DFT results

crystal; symmetry; system; functional; atomic volume [Å3/atom]; experimental value
L10 CoPt; P4/mmm; -; PET-OMat-S (machine-learned potential); 13.4; volume 13.34 Å³/atom (diffraction)
NaO2STa; P4/mmm; -; MACE-MPA-0+D3(BJ) (machine-learned potential); 15.5; -
O6Si2SnZn; C2/c; +0.75% biaxial strain in the (100) plane; PBEsol; 13.5; -
FeCo2NiB2; Cm; -1% biaxial strain in the (001) plane; PET-OMat-S (machine-learned potential); 8.7; -
Au; Im-3m; -; AM05; 17.1; Au (Fm-3m): volume 16.96 Å³/atom (diffraction)
AlInO2Ti4; P-6m2; +0.8% biaxial strain in the (10-10) plane; PBE; 13.9; -
Ga3N2Sb; P3m1; -; LDA; 15.9; -
PtW3; Pm-3m; -; EAM (force field); 17.3; -
Ti2W3; Fmmm; -1.5% biaxial strain in the (010) plane; PBE+D3(BJ); 15.4; -
AgCrO2; C2/m; -1% biaxial strain in the (100) plane; MACE-MPA-0 (machine-learned potential); 12.6; unstrained AgCrO2 (R-3m): volume 11.90 Å³/atom (diffraction)
Hf2CO2; I-4m2; at 3 GPa; LAK; 14.2; -
SbTe3; R3m; at 8 GPa; PBEsol; 25.9; -